First-principles data

Q: What does r²SCAN+SOC give for a bismuth dopant on a palladium site (11-fold site) in palladium germanide Pd₂Ge (space group P31m) (site fraction 1/18) (remark: doubtful: it includes the strain energy of another functional's geometry)?
A: The substitutional energy is 2.37 eV.

Task: estimate the DFT-PBEsol result for a niobium dopant on a zirconium site in Zr₂V₃Mn intermetallic (space group R3̄m) (site fraction 1/8).
Answer: average DOS within approximately ±0.4 eV of the Fermi level 1.085 states/eV per atom

Q: What does HISS+SOC give for a (100)-oriented surface of cadmium zinc telluride Cd₂ZnTe₃ (space group C2) (13.5 Å thick layer)?
A: The VBM depth below vacuum is 5.78 eV.

Q: What does mBEEF give for Mg4Pd5Au (space group P4/mmm) (remark: doubtful: it includes the strain energy of another functional's geometry)?
A: The E_f is -0.72 eV atom⁻¹.

Q: What does DFT-PBEsol give for an indium dopant on a gallium site (site 4 of 7) in AlGa₇P₂As₆ (space group R3m) (site fraction 1/21)?
A: The calculated largest energy gap near the Fermi level is 0.740 eV and the calculated highest occupied to lowest unoccupied eigenvalue gap is 0.740 eV.

Task: estimate the mTASK result for a lutetium dopant on a holmium site in HoNi₄Au intermetallic (space group F4̄3m) (site fraction 1/4).
Answer: average DOS within approximately ±0.4 eV of the Fermi level 0.827 states/eV per atom, near-E_F spin polarization -62.62 %, total magnetic moment per cell 17.71 μ_B and highest spin moment of any atom 3.830 μ_B

Q: What does MACE-MPA-0+D3(BJ) (machine-learned potential) give for the strontium tin sulfide SrSnS₃ (space group R3̄)?
A: The C44 is 17.12 GPa, the Poisson's ratio (Hill) is 0.357, the longitudinal wave velocity of the polycrystalline aggregate is 4.474 km s⁻¹, the polycrystalline transverse sound velocity is 2.107 km s⁻¹ and the Debye temperature from elastic wave velocities is 240.2 K.

Task: estimate the hybrid DFT (HSE06) result for K₂B₄BiPO₁₂ (space group P1̄).
Answer: average nearest-neighbor distance around P (CN = 6) 1.708 angstrom

Q: What does PET-OMat-S (machine-learned potential) give for a (100)-oriented surface of Si₄CGe₃ (space group I4̄2m) (13.1 Å thick layer)?
A: The E_surf is 1.28 J/m².

Task: estimate the hybrid DFT (HSE06) result for a sulfur dopant on an antimony site (site 1 of 6) in Ga₄In₃AsSb₆ (space group Cm) (site fraction 1/18) (remark: doubtful: it includes the strain energy of another functional's geometry).
Answer: substitutional energy -0.40 eV

Q: What does hybrid DFT (HSE06) give for a (110)-oriented surface of ScHfCo₂ intermetallic (space group P4/mmm) (4.4 Å thick layer)?
A: The calculated band-gap energy is 0.00 eV.

Task: estimate the GAM result for Cd₂Pb₈TeS₃Se₆ (space group Pm) (remark: doubtful: it includes the strain energy of another functional's geometry).
Answer: E_f -0.31 eV atom⁻¹

Q: What does hybrid DFT (HSE06) give for a (010)-oriented surface of rubidium sodium hydride RbNa₂H₃ (space group Immm) (9.5 Å thick layer)?
A: The extent of the slab's atomic coordinates along the surface normal is 7.296 angstrom and the shortest interatomic distance is 2.202 angstrom.

Task: estimate the DFT (r2SCAN) result for a titanium dopant on a hafnium site in full-Heusler SnNi₂Hf (site fraction 1/8).
Answer: unit-cell parameter a 6.208 angstrom, average distance from the impurity site to the 8 nearest atoms 2.615 angstrom and atomic volume change ΔΩ/Ω_0 -0.901 %

Task: estimate the DFT-PBEsol result for a bismuth dopant on a tellurium site (next to 3 Hf) in a sheet of TiHf₂Se₂Te₄ (site fraction 1/12).
Answer: average DOS within approximately ±0.4 eV of the Fermi level 0.382 states/eV per atom

Q: What does DFT (r2SCAN) give for neutral yttrium on the copper site in Y₂Ru₃Cu intermetallic (space group R3̄m) (simulation box of 24 atoms)?
A: The average outward displacement of the defect's nearest neighbors is 0.083 angstrom and the largest displacement magnitude among host-lattice atoms is 0.119 angstrom.

Task: estimate the PET-MAD-S 1.6 (machine-learned potential) result for the mercury aluminum gallium selenide Hg₂AlGa₃Se₄ (space group Cm).
Answer: maximum phonon frequency at Γ (simulation cell) 392.9 cm^-1 and enthalpy of mixing ΔH_mix from the C2/m end members HgGa₂Se₂ and HgAl₂Se₂ -5.106 meV atom⁻¹

Q: What does hybrid DFT (HSE06) give for a (110)-oriented surface of Zr₃Pd₂In intermetallic (space group P4/mmm) (8.9 Å thick layer)?
A: The average DOS within approximately ±0.2 eV of the Fermi level is 0.806 states/eV per atom.

Task: estimate the hybrid DFT (HSE06) result for a neutral aluminum vacancy defect in AlCa₂GeAs (space group P1̄) (simulation box of 30 atoms).
Answer: calculated largest energy gap near the Fermi level 0.409 eV and calculated highest occupied to lowest unoccupied eigenvalue gap 0.000 eV

Q: What does DFT (r2SCAN) give for MgTiPdIn (space group P4mm)?
A: The average DOS within approximately ±0.4 eV of the Fermi level is 0.730 states/eV per atom.

Q: What does DFT-PBEsol give for a nickel dopant on a zinc site in SrPtZn intermetallic (space group P6̄m2) (site fraction 1/8) (remark: doubtful)?
A: The substitutional energy is 0.85 eV.

Q: What does r²SCAN+rVV10 give for an antimony dopant on a tin site (9-fold site) in Ca₃Ni₂Sn₄ intermetallic (space group C2/m) (site fraction 1/16)?
A: The average DOS within approximately ±0.4 eV of the Fermi level is 0.489 states/eV per atom.

Task: estimate the rev-vdW-DF2 result for a (112̄0)-oriented surface of Sn₂Ge₃SeTe₄ (space group R3m) (8.5 Å thick layer) (remark: doubtful: it includes the strain energy of another functional's geometry).
Answer: E_surf 0.41 J/m²

Q: What does hybrid DFT (HSE06) give for a neutral hafnium vacancy defect in yttrium hafnium antimonide YHfSb (space group P4/nmm) (simulation box of 24 atoms)?
A: The average DOS within approximately ±0.4 eV of the Fermi level is 0.566 states/eV per atom.

Task: estimate the hybrid DFT (HSE06) result for Y₅LaPSb₅ (space group Cm) (remark: doubtful: it includes the strain energy of another functional's geometry).
Answer: enthalpy of mixing ΔH_mix from the C2/m end members La₆PSb₅ and Y₆PSb₅ 6.013 meV atom⁻¹

Task: estimate the r²SCAN+rVV10 result for the palladium silver fluoride PdAgF₄ (space group C2/c).
Answer: average DOS within approximately ±0.4 eV of the Fermi level 0.534 states/eV per atom

Task: estimate the hybrid DFT (HSE06) result for Na3LiB4C4 (space group P-6m2) (remark: doubtful: the cell and its end members may not have kept one structure).
Answer: enthalpy of mixing ΔH_mix from the P6̄m2 end members NaBC and LiBC 25.61 meV atom⁻¹

Q: What does hybrid DFT (HSE06) give for a cadmium dopant on a tin site in Ba₅Al₅Sn intermetallic (space group P6̄m2) (site fraction 1/4)?
A: The substitutional energy is 1.72 eV.

Task: estimate the MS-B86bl result for the (10-10) surface of MgScCu2 (space group P63/mmc) (11.4 Å film) (remark: doubtful: it includes the strain energy of another functional's geometry).
Answer: E_surf 1.63 J/m²

Q: What does DFT-PBEsol give for ScPtSn intermetallic (space group P6̄2m)?
A: The atomic volume is 19.1 Å³ per atom.
In the lab, ScPtSn (P-62c) shows a volume of 19.13 Å³/atom (diffraction).

Q: What does BEEF-vdW give for a molybdenum dopant on a silicon site in tantalum silicide Ta₂Si (space group I4/mcm) (site fraction 1/8) (remark: doubtful: it includes the strain energy of another functional's geometry)?
A: The substitutional energy is 2.96 eV.

Task: estimate the r²SCAN+D3(BJ)-ATM result for Mg₄Au₅Al intermetallic (space group P4/mmm) (remark: doubtful: it includes the strain energy of another functional's geometry).
Answer: E_f -0.56 eV atom⁻¹